First-principles data

crystal, symmetry, case, functional, result, experimental value
strontium hafnium oxide (SrHfO3), No. 63, "lutetium at the strontium position (Lu_Sr) (8-fold site), site fraction 1/8", r2SCAN, a-axis lattice constant 8.066 angstrom; b 8.174 angstrom; lattice constant c 8.221 angstrom; mean distance between the dopant and its 8 nearest neighbours 2.530 angstrom; ΔV/V (per-atom volumes) -0.951 %, -
Al4Ca, No. 139, "scandium at the calcium position (Sc_Ca), site fraction 1/9", r2SCAN, a-axis lattice constant 4.308 angstrom; lattice constant c 11.19 angstrom; mean distance between the dopant and its 16 nearest neighbours 3.389 angstrom; ΔV/V (per-atom volumes) -1.205 %, -
Zn2HfO4, Imma, -, r2SCAN, a-axis lattice constant 5.987 angstrom; b 6.267 angstrom; lattice constant c 8.744 angstrom, -
PtSn2HfSe8, No. 156, "gallium at the tin position (Ga_Sn) (site 1 of 2), site fraction 1/6", r2SCAN+D3(BJ), a-axis lattice constant 3.762 angstrom; lattice constant c 23.62 angstrom; mean distance between the dopant and its 6 nearest neighbours 2.609 angstrom; ΔV/V (per-atom volumes) -2.507 %, -
VCu3S3Se, No. 160, "bromine at the sulfur position (Br_S), site fraction 1/12", r2SCAN, a-axis lattice constant 7.771 angstrom; lattice constant c 9.316 angstrom; mean distance between the dopant and its 4 nearest neighbours 2.621 angstrom; ΔV/V (per-atom volumes) 2.234 %, -
PtAg3, P-6m2, "Ni substituting for Pt, 1 in 9", r2SCAN, a-axis lattice constant 2.824 angstrom; lattice constant c 9.528 angstrom; mean distance between the dopant and its 12 nearest neighbours 2.817 angstrom; ΔV/V (per-atom volumes) -0.631 %, -
ordered MgZr0.5Ti0.5O3, No. 99, "vanadium at the titanium position, site fraction 1/4", r2SCAN, a-axis lattice constant 3.809 angstrom; lattice constant c 10.38 angstrom; average distance from the dopant atom to the nearest neighboring atom 1.637 angstrom; ΔV/V (per-atom volumes) -0.389 %, -
Ca2WO5, C2, "Cd substituting for Ca, 1 in 8", r2SCAN, a-axis lattice constant 10.66 angstrom; b 4.175 angstrom; lattice constant c 6.506 angstrom; mean distance between the dopant and its 5 nearest neighbours 2.282 angstrom; ΔV/V (per-atom volumes) -0.474 %, -
Mo3TaSe8, No. 25, -, r2SCAN+D3(BJ), a-axis lattice constant 3.342 angstrom; b 12.89 angstrom; lattice constant c 5.794 angstrom, -
IrWO6, No. 225, "molybdenum at the tungsten position (Mo_W), site fraction 1/4", r2SCAN, a-axis lattice constant 7.529 angstrom; mean distance between the dopant and its 6 nearest neighbours 1.889 angstrom, -
Pd2AuSnSb, P3m1, "Al substituting for Sn, 1 in 6", r2SCAN, a-axis lattice constant 4.460 angstrom; lattice constant c 5.667 angstrom; mean distance between the dopant and its 6 nearest neighbours 2.594 angstrom; ΔV/V (per-atom volumes) -1.592 %, -
Hf4Al3, P6/mmm, "Y substituting for Hf (14-fold site), under +3% of biaxial strain in the (0001) plane, 6.25% Y", PBEsol, a-axis lattice constant 5.466 angstrom; lattice constant c 5.301 angstrom; mean distance between the dopant and its 2 nearest neighbours 2.695 angstrom; ΔV/V (per-atom volumes) 0.404 %, -
TiTa2AlC2, P63/mmc, "Sn substituting for Al, 1 in 8", r2SCAN, a-axis lattice constant 3.086 angstrom; lattice constant c 18.91 angstrom; mean distance between the dopant and its 12 nearest neighbours 2.991 angstrom; ΔV/V (per-atom volumes) 0.656 %, -
La2ScRh4P3, P-4m2, "As substituting for P (8-fold site), 1 in 12", r2SCAN, a-axis lattice constant 4.039 angstrom; lattice constant c 10.90 angstrom; mean distance between the dopant and its 8 nearest neighbours 2.780 angstrom; ΔV/V (per-atom volumes) 0.556 %, -
Pd2Co3, No. 187, "iridium at the cobalt position (Ir_Co) (site 2 of 4), with 5.56% iridium", r2SCAN, a-axis lattice constant 2.647 angstrom; lattice constant c 21.09 angstrom; mean distance between the dopant and its 12 nearest neighbours 2.667 angstrom; ΔV/V (per-atom volumes) 0.815 %, -
BaSe2Mo2O11, Cmc21, -, r2SCAN, a-axis lattice constant 15.89 angstrom; b 7.976 angstrom; lattice constant c 7.834 angstrom, "a = 15.883, b = 7.887, c = 7.78 Å (single crystal, single-crystal diffraction, on the paper's own axes)"
CsBiNb2O7, Pmc21, "F substituting for O (site 4 of 4), 1 in 28", r2SCAN, a-axis lattice constant 11.54 angstrom; b 5.445 angstrom; lattice constant c 5.529 angstrom; mean distance between the dopant and its 2 nearest neighbours 2.137 angstrom; ΔV/V (per-atom volumes) 1.129 %, -
CV2, No. 164, "tin at the vanadium position (Sn_V), with 8.33% tin", r2SCAN, a-axis lattice constant 2.904 angstrom; lattice constant c 4.615 angstrom; mean distance between the dopant and its 3 nearest neighbours 2.380 angstrom; ΔV/V (per-atom volumes) 4.439 %, -
Sc4CaSe5, No. 12, -, PBEsol, a-axis lattice constant 12.86 angstrom; b 3.866 angstrom; lattice constant c 9.488 angstrom, -
CrW4Ta3, No. 123, -, r2SCAN, a-axis lattice constant 3.175 angstrom; lattice constant c 12.72 angstrom; density 17.22 g/cm3; nearest-neighbor distance averaged over all atoms 2.732 angstrom; shortest interatomic distance 2.674 angstrom, -
TaAgRb2S4, No. 2, "phosphorus at the sulfur position (P_S), site fraction 1/16", HSE06, a-axis lattice constant 5.990 angstrom; b 7.587 angstrom; lattice constant c 12.45 angstrom; mean distance between the dopant and its 2 nearest neighbours 2.423 angstrom; ΔV/V (per-atom volumes) 0.548 %, -
yttrium selenide fluoride (YSeF), No. 62, "phosphorus at the selenium position (P_Se), site fraction 1/8", PBEsol, a-axis lattice constant 11.32 angstrom; b 4.044 angstrom; lattice constant c 5.555 angstrom; mean distance between the dopant and its 5 nearest neighbours 2.857 angstrom; ΔV/V (per-atom volumes) -0.436 %, -
FrKAg2Te2, P-3m1, "S substituting for Te, 1 in 8", r2SCAN, a-axis lattice constant 4.774 angstrom; lattice constant c 10.48 angstrom; mean distance between the dopant and its 3 nearest neighbours 2.562 angstrom; ΔV/V (per-atom volumes) -2.573 %, -
Cu4AgLa2Ge3, No. 115, "zinc at the germanium position (Zn_Ge) (4-fold site), site fraction 1/12", r2SCAN, a-axis lattice constant 4.292 angstrom; lattice constant c 9.998 angstrom; mean distance between the dopant and its 4 nearest neighbours 2.601 angstrom; ΔV/V (per-atom volumes) 0.105 %, -